First-principles data

compound	space group	theory	result	measured
HfSiC2	P63mc	HSE06@PBE	calculated E_gap 1.7 eV	-
ordered Zr0.5Hf0.5O2	No. 115	PBE	total (electronic + ionic) dielectric constant 138	Zr0.5Hf0.5O2 (orthorhombic Pca2_1 (ferroelectric), Pca21): static permittivity 32 (film, 10 nm, 300 K, capacitance-electric field measurement)